kesterite copper zinc germanium sulfide
functional: HSE06
theoretical energy band gap: 1.91 eV
lab value: band gap = 2.11 eV (10 K, optical transmission)

PtSe2 (P63mc)
functional: HSE06
theoretical energy band gap: 0.47 eV
lab value: PtSe2 (1T, P-3m1): band gap = 0.62 eV (film, bilayer, scanning tunneling spectroscopy)

CsSb3Te2 (C2)
functional: r2SCAN+rVV10
theoretical energy band gap: 0.61 eV

BaSbS2F (Pc)
functional: HSE06
theoretical energy band gap: 2.24 eV

LaNiCu4 (Cmmm)
functional: r2SCAN
theoretical energy band gap: 0.00 eV

Rb2Mg2HF5 (P4/mmm)
functional: HSE06
theoretical energy band gap: 7.48 eV

CsHf2O3(OH)3 (R3)
functional: HSE06
theoretical energy band gap: 5.07 eV

cesium magnesium bromide (CsMgBr3) (P6_3/mmc)
functional: HSE06
theoretical energy band gap: 5.46 eV

BaSnGe3O9 (P-6c2)
functional: HSE06
theoretical energy band gap: 4.94 eV

ThSi2-type YSi2 (I41/amd)
functional: r2SCAN
theoretical energy band gap: 0.00 eV
lab value: YSi2 (phase not stated): band gap = 0 eV (metallic, no gap)

YBe2Al2 (P4/nmm)
functional: r2SCAN
theoretical energy band gap: 0.00 eV

LiTaO2 (P6_3/mmc)
functional: HSE06
theoretical energy band gap: 2.71 eV

Y6PtBr10 (P-1)
functional: HSE06
theoretical energy band gap: 1.11 eV

Rb2Ge2O5 (R-3c)
functional: HSE06
theoretical energy band gap: 4.96 eV

LuOI (P4/nmm)
functional: HSE06
theoretical energy band gap: 4.20 eV

BaZnSi2O6 (C2/c)
functional: r2SCAN
theoretical energy band gap: 4.76 eV